Simulation summary

ZnHgCd2Te4 [Amm2] / LDA / volume: 32 Å³/atom
Al2AgPtTi2 [P-6m2] / PET-OMAD-S (machine-learned potential) / lowest optical phonon at the zone centre (negative if imaginary): 59.83 cm⁻¹
MnTaBa2O6 [Fm-3m] / HSE06 (remark: not the ground state) / largest spin moment on one atom: 3.927 μB
TlLi2NaI4 [Cmmm] / r2SCAN / energy of formation: -1.3 eV/atom
AlIn2ScN4 [C2/m] / PBEsol / mean electron mass: 0.19 m_e
AlV4MgC2 [P-6m2] / LDA / density of states within about 0.2 eV of the Fermi level: 0.569 states/eV per atom
GaZn2CaSi [I-4m2] / PBEsol / resistivity times mean free path, ρλ (along c): 59.43 10⁻¹⁶ Ω m²
CdMgTe2 [P-4m2], at 1 GPa / HSE06 / calculated smallest direct gap: 2.397 eV
PbSiO3 (lead metasilicate) [Pm-3m] / BLYP / calculated smallest direct gap: 2.550 eV
In4Sc3Lu [I4/mmm] / SevenNet-l3i5 (machine-learned potential) / volume: 23 Å³/atom
Cu2AuSn2 [P3m1], at 3 GPa / HSE06 (remark: without LO-TO splitting) / top optical phonon: 197 cm-1
HgGeSb2 [R-3m], on the lattice of InGeSb2 / PBEsol / density of states within about 0.2 eV of the Fermi level: 0.521 states/eV per atom / mean Fermi velocity: 9.799 10⁵ m/s
Al3Fe5Mn [Fmm2] / PBEsol (remark: doubtful) / density of states within about 0.4 eV of the Fermi level: 0.869 states/eV per atom / spin polarisation near the Fermi level: 1.21 % / shear modulus (Hill average): 89.09 GPa / Young's modulus (Hill average): 229.6 GPa / highest zone-centre vibration of the computed cell: 388.5 cm⁻¹ / largest spin moment on one atom: 1.438 μB
SnCaBaSb2 [Cmc21] / PBEsol / calculated band gap: 0.3 eV
NiRe2O8 (nickel perrhenate) [P-3m1], +1% biaxial strain in the (0001) plane / r²SCAN+rVV10 (remark: without LO-TO splitting) / top optical phonon: 1037 cm-1
fluorite-type platinum dialuminide, -1.2% uniaxial strain along [111] / HSE06 / volume: 17 Å³/atom; vs lab value: unstrained PtAl2 (Fm-3m): volume 17.20 Å³/atom (diffraction)